First-principles data

compound, symmetry, case, functional, result, experiment
GaGd, "Cmcm, #63", -, r²SCAN, average volume per atom 24.4 Å3/atom, -
Ce4O9Sr3, "C2/m, #12", -, HSE06, calculated bandgap energy 1.98 eV, -
Mo3NiGe4, R3, "(10-11) surface, no spin", PBEsol, surface energy σ 1.64 J/m2, -
V3O6(AsO4), P-4m2, -, r²SCAN+rVV10, bulk modulus B0 68 GPa, -
stannite Ag2CdGeSe4, I-42m, -, HSEsol, calculated lowest direct bandgap 0.81 eV; mass density 5.81 g/cc; formation energy ΔEcp relative to the most competing phases 0 meV/atom, -
CoIr, "Pmma, #51", -, r²SCAN, net magnetization 0.00 μ_B/atom, -
AlGa2Ni3, "P1, #1", -, r²SCAN, mass density 7.81 g/cc; formation energy ΔEcp relative to the most competing phases 16 meV/atom; cohesion energy 4.35 eV atom⁻¹; N(EF) 0.32 per eV per atom, -
K2La2Se3, "R-3m, #166", -, rev-vdW-DF2, enthalpy of formation -1.62 eV atom⁻¹, -
GeO6Zr2, "C2/c, #15", -, r²SCAN, modulus of rigidity 63 GPa; Young's modulus 172 GPa, -
Ag2MoO4, Pnnm, -, HSE06, calculated lowest direct bandgap 2.43 eV; calculated band gap with SOC 2.37 eV, "Ag2MoO4 (Fd-3m): optical gap 3.38 eV (the highest of five samples, the lowest being 3.30 eV, at an unstated temperature, by diffuse reflectance, on a powder)"
Ba4IrO6(11-20), "R-3c, #167", -, r²SCAN, adsorption energy of atomic hydrogen on a surface anion -0.89 eV, -
Mg3O5Zn2, "R-3m, #166", -, r²SCAN, enthalpy of formation -2.41 eV atom⁻¹, -